DFT results

Experiment gives SrHfO3 (Pnma) a band gap of 6.1 eV (film, spectroscopic ellipsometry). According to GW (G0W0@LDA), cubic SrHfO3 [Pm-3m] has a calculated lowest direct bandgap of 6.061 eV.
Measurements on CsSnCl1.5Br1.5 (alloy, Pm-3m) find a band gap of 2.26 eV (diffuse reflectance). At the PBE+D3 level, Cs2Sn2Cl3Br3 [P-4m2] shows a calculated lowest direct bandgap of 0.809 eV.
According to PBEsol, TaNb3C4 [Pmm2] (on the lattice of TaNb3N4) has a density of states N(E) averaged over approximately EF ± 0.4 eV of 0.265 states/eV per atom.
According to PBE0@PBE, a freestanding sheet of GaTe has a CBM depth below vacuum of 3.33 eV.
At the GW (G0W0@PBE) level, tetragonal PbTiO3 [P4mm] shows a calculated lowest direct bandgap of 3.916 eV.
According to MACE-MPA-0 (machine-learned potential), beta-SnTe ((001) biaxial strain, ε = -2%) has an E_strain of 9.021 meV atom⁻¹ and a direction-averaged in-plane stress σip (positive for tension) of -2.322 GPa.
According to r2SCAN, La3TiAl2O9 [P4/mmm] (remark: doubtful) has a maximum site-projected spin moment of 0.588 Bohr magnetons.
According to PBEsol, ThPt3 [Pm-3m] has a mean atomic volume of 18.3 Å³ per atom.
At the PBE level, Sn2GeSiO8 [Cmm2] (remark: doubtful: it includes the strain energy of another functional's geometry) shows a ΔEf of -1.62 eV atom⁻¹.
When Au (Fm-3m) is measured, the volume is 16.96 Å³/atom (diffraction). According to PBEsol, Au [Fm-3m] has a mean atomic volume of 17.0 Å³ per atom.
When unstrained Ga (Cmce) is measured, the band gap is 0 eV (a metal, no gap). According to LDA, Ga [Cmce] (+2% uniaxial strain along [010]) has a calculated bandgap of 0.00 eV.
According to PBEsol, HgZnO2 [P3m1] has a mean atomic volume of 14.2 Å³ per atom.
At the PBE+D3(BJ) level, rock-salt InSe [Fm-3m] shows a mean atomic volume of 24.7 Å³ per atom.
According to PBE0, Ti2N2O [Cmc21] (-3% biaxial strain in the (100) plane) has a calculated bandgap of 4.09 eV.
According to PBEsol, ZnGaAlO4 [Imma] ((100) biaxial strain, ε = +3%) has a mean atomic volume of 10.3 Å³ per atom.
According to PET-MAD-S 1.6+D3(BJ) (machine-learned potential), W2Mo2S3Te5 [Pm] (-0.75% uniaxial strain along [100]) has an E_strain of 0.508 meV atom⁻¹ and a longitudinal stress in uniaxial tension (+) or compression (−) of -0.949 GPa.
At the HSE06@PBE level, TlAg2AsO4 [I-42m] shows a calculated bandgap of 3.08 eV.
According to PET-OMat-S (machine-learned potential), GeSe2 [I-42d] has a bulk elastic modulus of 14 GPa.
At the PBEsol level, YbSnWO6 [P4mm] (remark: doubtful) shows a cell length c of 8.017 Å.
According to MEAM (force field), CoCu [P-6m2] (+1.6% biaxial strain in the (10-10) plane) has a mean atomic volume of 11.8 Å³ per atom.
According to PBEsol, RuNi3Si8 [C2/m] (4.5 GPa) has a calculated bandgap of 0.00 eV.
At the PBEsol level, CrTeMo2O12 [I4mm] (on the lattice of WTeMo2O12) (remark: doubtful: the gap is so narrow that the bands may be crossed or inverted) shows a calculated lowest direct bandgap of 0.122 eV.
At the PET-MAD-S 1.6 (machine-learned potential) level, HfTiO4 [I41/amd] shows a mean atomic volume of 12.1 Å³ per atom.
According to HSE06, YTi4Cu3O12 [Im-3] has a net magnetic moment μ of 0.10 μB/atom.